{"formula": "boron arsenide", "sg": "P63/mmc, No. 194", "xc": "rev-vdW-DF2", "remark": "doubtful", "G_VRH [GPa]": 41.85, "E_VRH [GPa]": 102.4, "elastic modulus C11 [GPa]": 341.1, "elastic modulus C12 [GPa]": 96.32, "elastic modulus C13 [GPa]": -0.27, "elastic modulus C33 [GPa]": 26.58, "experiment": "BAs (cubic, F-43m): Young's modulus = 388 GPa (single crystal); BAs (zinc blende, F-43m): shear modulus = 128 GPa (single crystal, from measured elastic constants)"}
{"formula": "Ga4P3As", "sg": "Amm2", "case": "+2.25% uniaxial strain along [100]", "xc": "DFT (PBEsol)", "atomic volume [Å³ per atom]": 21.0}
{"formula": "α-cesium chloride", "sg": "Pm-3m, No. 221", "case": "(001) in-plane biaxial strain of +1%", "xc": "PET-OMat-S (machine-learned potential)", "remark": "without LO-TO splitting", "ω_max(Γ) [cm-1]": 70, "experiment": "CsCl (Pm-3m): highest zone-centre phonon = 101 cm⁻¹ (film, far-infrared transmission)"}
{"formula": "BrCu2N2Nb", "sg": "P-6m2, No. 187", "xc": "SevenNet-l3i5 (machine-learned potential)", "minimum optical phonon frequency ω_min at the Γ point (imaginary modes negative) [cm-1]": -74.77}
{"formula": "AlInO3", "sg": "R32, No. 155", "xc": "DFT (PBE)", "remark": "doubtful", "reciprocal of the direction-averaged inverse hole effective mass [mₑ]": 1.669}
{"formula": "EuMg2Sb2", "sg": "P-3m1, No. 164", "case": "under 6 GPa", "xc": "SevenNet-0 (machine-learned potential)", "atomic volume [Å³ per atom]": 26.6, "experiment": "EuMg2Sb2 (P-3m1) at ambient pressure: volume = 29.49 Å³/atom (diffraction)"}
{"formula": "O6RuSnSr2", "sg": "I4/m, No. 87", "xc": "r2SCAN meta-GGA", "maximum local spin moment [μ_B]": 1.497}
{"formula": "FIPb", "sg": "P4/nmm, No. 129", "xc": "r2SCAN meta-GGA", "remark": "without LO-TO splitting", "ω_max(Γ) [cm-1]": 273}
{"formula": "AsGa2N2Sb", "sg": "I-4m2, No. 119", "xc": "DFT (PBE)", "density of states within about 0.2 eV of the Fermi energy [states/eV per atom]": 0.294}
{"formula": "Au2GaLi4Pb", "sg": "R3m, No. 160", "case": "(10-10) in-plane biaxial strain of -2%", "xc": "DFT (PBE)", "strain component in the direction normal to (10-10) [%]": 2.127}
{"formula": "AuInTe2", "sg": "P3m1", "xc": "MACE-MPA-0 (machine-learned potential)", "remark": "without LO-TO splitting", "ω_max(Γ) [cm-1]": 164}
{"formula": "SSn2Te", "sg": "Cm, No. 8", "xc": "revPBE", "theoretical energy gap [eV]": 0.00}
{"formula": "AlCoRuTa", "sg": "P4mm, No. 99", "case": "(001) in-plane biaxial strain of +0.75%", "xc": "WC", "density of states within about 0.2 eV of the Fermi energy [states/eV per atom]": 0.542, "⟨vF⟩ [10⁵ m/s]": 3.290}
{"formula": "MnFe", "sg": "P4/nmm", "case": "+1.5% biaxial strain in the (001) plane, other dimensions held", "xc": "DFT (PBEsol)", "mean nearest-neighbor separation [Å]": 2.416, "shortest Fe–X distance (X in the first shell) [Å]": 2.434, "longest center-to-vertex distance in the Fe coordination polyhedron [Å]": 2.462}
{"formula": "titanium orthosilicate", "sg": "P-6m2, No. 187", "case": "uniaxial [1-100] strain of +3%", "xc": "DFT (PBE)", "remark": "doubtful", "reciprocal of the direction-averaged inverse hole effective mass [mₑ]": 1.713}
{"formula": "GeO4Sn", "sg": "P-421m, No. 113", "xc": "SevenNet-l3i5 (machine-learned potential)", "atomic volume [Å³ per atom]": 11.2}
{"formula": "MgO5Zn4", "sg": "R3m, No. 160", "case": "(0001) in-plane biaxial strain of +1.5%", "xc": "MACE-MPA-0+D3(BJ) (machine-learned potential)", "total energy per atom referenced to zero strain [meV atom⁻¹]": 4.125, "half-trace of the in-plane stress tensor (compression negative) [GPa]": 3.590}
{"formula": "Au2F7FeNi", "sg": "Imma, No. 74", "xc": "PBE+U", "net spin moment [μB/atom]": 0.27}
{"formula": "TiPt3Si4", "sg": "Pm", "case": "+1.5% biaxial strain in the (001) plane", "xc": "DFT (PBE)", "total energy per atom referenced to zero strain [meV atom⁻¹]": 4.685, "half-trace of the in-plane stress tensor (compression negative) [GPa]": 3.110}
{"formula": "Ca3F8Sr", "sg": "Pm-3m, No. 221", "case": "uniaxial [111] strain of +3%", "xc": "LDA (VWN)", "theoretical lowest direct bandgap [eV]": 6.761}
{"formula": "CaO6SrTi2", "sg": "I-42m, No. 121", "case": "(001) in-plane biaxial strain of -3.6%", "xc": "DFT (PBEsol)", "minimum optical phonon frequency ω_min at the Γ point (imaginary modes negative) [cm-1]": -132.0, "⟨ε∞⟩": 6.292, "n∞ (orientational average)": 2.508, "signed birefringence (nε − nω)": -0.056}
{"formula": "Mo2SeTa2Te7", "sg": "Pm, No. 6", "case": "biaxially strained by +2.25% in the (001) plane, cell otherwise fixed", "xc": "DFT-LDA", "density of states within about 0.4 eV of the Fermi energy [states/eV per atom]": 0.505}
{"formula": "hafnium disulfide", "sg": "P42/nmc, No. 137", "xc": "DFT-LDA", "atomic volume [Å³ per atom]": 19.3}
{"formula": "Bi4HgSnTe8", "case": "two-dimensional (2D) nanosheet", "xc": "HSE06@PBE", "theoretical energy gap [eV]": 0.64}